First-principles data

| Crystal | Space group | System | lab value | Method | Remark | ω_max(Γ) [cm-1] |
|---|---|---|---|---|---|---|
| orthorhombic ScIrGa₂ | #63 | pressure: 6 GPa | - | GGA-PBEsol | without LO-TO splitting | 255 |
| cubic HfRuCoGa | #216 | - | - | GGA-PBEsol | without LO-TO splitting | 225 |
| tetragonal calcium oxide | #136 | - | CaO (Fm-3m): highest zone-centre phonon = 295 cm⁻¹ (infrared dielectric response) | r²SCAN | without LO-TO splitting | 495 |
| tetragonal copper(I) tetraiodomercurate(II) | - | - | - | r²SCAN | without LO-TO splitting | 136 |
| trigonal Cd₃ZnS₂Te₂ | #156 | pressure: 3 GPa | - | PET-MAD-S 1.6 (machine-learned potential) | without LO-TO splitting | 321 |
| monoclinic Ba₅Te₃SSe | #8 | - | - | HSE | without LO-TO splitting | 166 |
| orthorhombic Ba₂SrO₃ | #71 | - | - | GGA-PBEsol | without LO-TO splitting | 323 |
| CdInAlO4 | Imma | - | - | r²SCAN | without LO-TO splitting | 672 |